* orthorhombic AsNb<sub>3</sub>P<sub>2</sub> in #44: DFT (PBE) mean atomic volume 17 Å³ per atom
* trigonal C<sub>2</sub>GePb<sub>4</sub>Sn in #156, 2 + 2 superlattice: SevenNet-0 (machine-learned potential) E<sub>f</sub> 0.9 eV atom⁻¹
* GePbSe<sub>2</sub>Te, nanosheet: r2SCAN+SOC density of states within about 0.2 eV of the Fermi energy 0.665 states/eV per atom
* monoclinic CHf<sub>4</sub>N<sub>3</sub> in #12: DFT (PBEsol) mean atomic volume 12 Å³ per atom
* CsCl-type ClK: PET-OMAD-S (machine-learned potential) speed of sound (longitudinal, polycrystalline) 3.917 km s⁻¹, transverse elastic wave velocity in the polycrystal 2.185 km s⁻¹, Debye temperature from elastic constants 244.2 K; vs lab value: ClK (Fm-3m): longitudinal speed of sound = 3.93 km/s (from the elastic moduli and density), transverse speed of sound = 2.19 km/s (300 K, isotropic average from single-crystal constants), Debye temperature = 230 K (low-temperature value)
* monoclinic SSe<sub>2</sub>Sn<sub>4</sub>Te in #6: rev-vdW-DF2 mean nearest-neighbor distance d<sub>NN</sub>(Sn) 2.730 angstrom
* Fe2Sb2PS in Pm: DFT (LDA) mean atomic volume 16 Å³ per atom
* orthorhombic AlSiY in #63: rSCAN density of states within about 0.4 eV of the Fermi energy 0.275 states/eV per atom
* TaVNb2As2P2 in Pmn21, 2 + 2 superlattice: DFT (PBE) mean atomic volume 16 Å³ per atom
* InSe, nanosheet, two layers, turned 180°, Se over Se: PBE+D3(BJ) ionization energy 5.7 eV
* trigonal Cd<sub>2</sub>MnNiO<sub>4</sub> in #156, 2 + 2 superlattice: hybrid DFT (HSE06) (remark: not the ground state) highest spin magnetic moment among all atomic sites 3.857 μB
* Bi2Se3, sheet, two layers, turned 180°, Se over Bi: PET-OMat-S+D3(BJ) (machine-learned potential) bilayer E<sub>bind</sub> per unit area 0.334 J/m^2
* trigonal ordered MoS<sub>0.5</sub>Se<sub>1.5</sub> in #156: PBE+D3(BJ) mean atomic volume 19 Å³ per atom
* Bi2SeTe2, sheet, two layers, parallel, Te over Bi: PBE+D3(BJ) bilayer E<sub>bind</sub> per unit area 0.372 J/m^2
* monoclinic AlAs<sub>3</sub>GaIn in #6, 1 + 1 superlattice: DFT (PBEsol) mean bond length at the Ga site for 4-fold coordination 2.474 angstrom, mean bond length at the In site for 4-fold coordination 2.600 angstrom
* monoclinic GePt<sub>2</sub>Ru<sub>2</sub>Si<sub>3</sub> in #6: DFT (PBE) density of states within about 0.4 eV of the Fermi energy 0.240 states/eV per atom
* CdI<sub>2</sub>, nanosheet: PBE+D3(BJ) a-axis lattice constant 4.241 angstrom, average nearest-neighbor distance 3.002 angstrom, out-of-plane distance between the outermost atoms 3.475 angstrom
* GaInSSe, nanosheet, two layers, parallel, Se over In: DFT (r2SCAN) (remark: doubtful) ionization energy 6.5 eV
* trigonal MoS<sub>3</sub>SeW in #156, 1 + 1 superlattice: HSE06@PBE theoretical energy band gap 1.2 eV
* tetragonal BrCl<sub>4</sub>Cs<sub>2</sub>ISn<sub>2</sub> in #123, 1 + 1 superlattice: RPBE direction-averaged hole mass m<sub>h</sub> (harmonic mean) 0.086 m_0
* Ga3AlSb2As2 in Pmm2, 2 + 2 superlattice: PET-MAD-S 1.6 (machine-learned potential) Hill-averaged shear modulus G<sub>H</sub> 35.06 GPa, VRH Young's modulus 87.33 GPa, ν<sub>H</sub> 0.245, H<sub>V</sub> (empirical estimate) 5.294 GPa, speed of sound (longitudinal, polycrystalline) 4.534 km s⁻¹, transverse elastic wave velocity in the polycrystal 2.633 km s⁻¹
* NiAs-type CrTe in #194: DFT (PBEsol) a-axis lattice constant 4.038 angstrom, c 5.931 angstrom, density ρ 7.123 g cm⁻³, average nearest-neighbor distance 2.763 angstrom, mean bond length at the Cr site for 8-fold coordination 2.813 angstrom; vs lab value: a = 3.96, c = 6.17 Å (NiAs type (B8), X-ray powder diffraction)
* cubic AgBiLi<sub>2</sub> in #216: HSE06+D3(BJ) theoretical energy band gap 0.0 eV
* monoclinic HfSSe in #12: rev-vdW-DF2 E<sub>f</sub> -1.5 eV atom⁻¹